First-principles data

Q: What does HISS give for SrPtPoO6 (P312)?
A: The calculated band gap is 3.3 eV.

Task: estimate the DFT-LDA result for Ca2N2I (C2/c).
Answer: calculated band gap 0.0 eV

When bulk Ag2SrGeS4 (tetragonal Ag2BaGeS4 type, I-42m) is measured, the band gap is 1.73 eV (powder, diffuse reflectance).
Task: estimate the mBEEF result for the (001) facet of Ag$_2$SrGeS$_4$ (I222) (film thickness 7.6 Å).
Answer: calculated band gap 2.0 eV

Task: estimate the r2SCANh result for Pb$_2$AcNaSe$_2$S$_2$ (Imm2).
Answer: calculated band gap 1.8 eV

Q: What does HSE06+D3 give for ordered GaSe$_{0.5}$S$_{0.5}$ (Pmn2$_1$)?
A: The calculated band gap is 2.2 eV.

Task: estimate the HSE06 hybrid DFT result for Zn$_2$Au$_2$YSr (P-3m1).
Answer: calculated band gap 0.0 eV

Task: estimate the r2SCAN meta-GGA result for the (110) facet of ZrMgN$_2$ (I4$_1$/amd) (film thickness 11.0 Å).
Answer: calculated band gap 1.2 eV

Q: What does r2SCAN-L give for GaMgSrGe$_2$ (I-4m2)?
A: The calculated band gap is 0.0 eV.

Q: What does HSE06 hybrid DFT give for ordered Zr$_{0.6}$Ti$_{0.4}$N (Immm)?
A: The calculated band gap is 0.0 eV.

Task: estimate the HISS result for the (11-20) surface of Pb2SnSSe2 (P-3m1) (4.2 Å film).
Answer: calculated band gap 2.0 eV

Task: estimate the r2SCAN meta-GGA result for the (110) facet of Ni$_5$Fe (P4/mmm) (film thickness 5.2 Å).
Answer: calculated band gap 0.0 eV

Experiment gives bulk As2S2Se (amorphous) an optical gap of 1.79 eV (298 K, glass; edge at 15% transmission, 0.178 cm thick (absorption about 8 cm-1), optical transmission).
Q: What does HISS give for a sheet of As2S2Se (P21/c) (2 layers)?
A: The calculated band gap is 2.9 eV.

Q: What does HSE06 hybrid DFT give for the (101) facet of Zn$_4$AgSr$_5$ (P4/mmm) (film thickness 14.9 Å)?
A: The calculated band gap is 0.0 eV.

Q: What does r2SCAN-L give for Nb3VO8 (C2/m)?
A: The calculated band gap is 0.0 eV.

Task: estimate the HISS result for the (11-20) facet of K$_6$AsBi (P-6m2) (film thickness 11.9 Å).
Answer: calculated band gap 0.5 eV

Task: estimate the HSEsol result for the (101) facet of CuIr$_4$ (I4/m) (film thickness 6.4 Å).
Answer: calculated band gap 0.0 eV